| Crystal | Symmetry | Case | observed | Functional | Result |
|---|---|---|---|---|---|
| LaNdO3 | P3m1 | +1% biaxial strain in the (0001) plane, other dimensions held | - | PBE | maximum local spin moment 2.802 μB; total energy per atom referenced to zero strain 2.653 meV/atom; mean in-plane stress σ∥ (positive = tensile) 2.980 GPa |
| wurtzite magnesium oxide | - | - | MgO (Fm-3m): volume = 9.28 Å³/atom (77 K, diffraction) | MACE-MPA-0 (machine-learned potential) | mean atomic volume 12 Å³ per atom |